Computed values

CoIr in P4/nmm, P4/nmm order with 17% unlike pairs | r2SCAN | magnetic moment per atom 1.05 μB/atom
Co<sub>5</sub>N<sub>8</sub> in F-43m | PBEsol | magnetic moment per atom 0.09 μB/atom
VCuCl2F in C2/m, at 4.5 GPa | r2SCAN | magnetic moment per atom 0.00 μB/atom
MoPtSe<sub>2</sub>Te<sub>2</sub>, free-standing 2D crystal, on the lattice of ZrPtSe2Te2 | LDA | magnetic moment per atom 0.07 μB/atom
L12-ordered CoPd<sub>3</sub>, at 4 GPa | PBEsol | magnetic moment per atom 0.75 μB/atom [experimental value: CoPd3 (alloy, Fm-3m) at ambient pressure: saturation moment per atom 0.85 μB (magnetic induction)]
O<sub>4</sub>RuTi in P2<sub>1</sub>/c, +3% biaxial strain in the (010) plane, other dimensions held | LDA | magnetic moment per atom 0.00 μB/atom
NaLiMn2O4 in Imma | r2SCAN | magnetic moment per atom 1.00 μB/atom
MnO<sub>6</sub>SnTi<sub>2</sub> in R3, +2% biaxial strain in the (0001) plane | LDA | magnetic moment per atom 0.50 μB/atom
FeNiO<sub>2</sub> in P4/mmm, -2.25% biaxial strain in the (001) plane | r2SCAN+rVV10 | magnetic moment per atom 1.50 μB/atom
GaMnPt<sub>2</sub> in Fm-3m | PBE | magnetic moment per atom 1.02 μB/atom
L12 Fe<sub>3</sub>Pt in Pm-3m | PBE | magnetic moment per atom 2.13 μB/atom [experimental value: saturation moment per atom 2.15 μB]
Ba2ZrFeO6 in Fm-3m | PBE (remark: doubtful) | magnetic moment per atom 0.20 μB/atom
Ni2ReSn in Fm-3m | LDA | magnetic moment per atom 0.00 μB/atom
Mn<sub>2</sub>Si<sub>2</sub>Sm in I4/mmm, -1% biaxial strain in the (001) plane | LDA | magnetic moment per atom 1.69 μB/atom
CrMo<sub>2</sub>N<sub>6</sub>Zr<sub>3</sub> in P3m1 | r2SCAN (remark: not the ground state) | magnetic moment per atom 0.20 μB/atom
MnNbSb<sub>2</sub> in P-3m1 | PBEsol | magnetic moment per atom 0.86 μB/atom
Al<sub>3</sub>Co<sub>2</sub>Cu in C2/m, -1.2% biaxial strain in the (001) plane | PBEsol | magnetic moment per atom 0.17 μB/atom
AlGeNd in I4<sub>1</sub>md | LDA | magnetic moment per atom 1.16 μB/atom [experimental value: saturation moment per atom 0.9367 μB (tetragonal LaPtSi type, 1.8 K, high-field magnetisation)]
MgZnFe4O8 in R3m | PBE+U | magnetic moment per atom 0.71 μB/atom [experimental value: Mg0.5Zn0.5Fe2O4 (alloy, Fd-3m): saturation moment per atom 0.7 μB]
CoS<sub>2</sub> in Pa-3 | PBE | magnetic moment per atom 0.32 μB/atom [experimental value: saturation moment per atom 0.293 μB (pyrite)]
As<sub>2</sub>Co<sub>4</sub>Gd in P4<sub>2</sub>/mnm | PBE+U | magnetic moment per atom 0.63 μB/atom
CoCuNi in P3m1, -0.75% biaxial strain in the (10-10) plane | LDA | magnetic moment per atom 0.64 μB/atom
NbNiO<sub>4</sub> in P2/c, on the lattice of FeNbO4 | PBEsol | magnetic moment per atom 0.17 μB/atom
SmLa in P4/mmm | PBEsol | magnetic moment per atom 3.21 μB/atom